Computed values

rock-salt LuS (Fm-3m)
functional: PBE
mass density: 8.802 g/cm^3
average nearest-neighbour interatomic distance: 2.693 Å
cell parameter a: 5.386 Å
average nearest-neighbor distance at the 6-coordinate Lu site: 2.693 Å
experiment: a = 5.356 Å (diffraction)

Ga5P2As3 (R3m)
functional: TPSS
remark: doubtful: it includes the strain energy of another functional's geometry
heat of formation: -0.36 eV/atom

MnP-type palladium monosilicide (Pnma), +4.5% biaxial (010) strain at constant perpendicular cell length
functional: PBEsol
DOS within ~0.2 eV of E_F: 0.306 states/eV per atom
E_strain: 59.39 meV/atom
mean in-plane stress (negative in compression): 13.01 GPa

In2GaAlAs4 (Pm)
functional: PBEsol
computed min. direct gap: 0.191 eV

trigonal Mn3Co2Ni (P-3m1)
functional: PBE
cell volume per atom: 11.9 Å3/atom

hexagonal H2CdO2, uniaxial [0001] strain of -1.5%
functional: PBE+D3(BJ)
E_strain: 0.527 meV/atom
applied uniaxial stress (σ > 0 for tension): -0.758 GPa

CuO, sheet, -1.2% uniaxial strain in its plane, at right angles to a shortest lattice vector
functional: LDA
remark: doubtful
E_strain: 1.480 meV/atom

tetragonal niobyl arsenate (P4/nmm)
functional: MACE-MPA-0 (machine-learned potential)
heat of formation: -2.04 eV/atom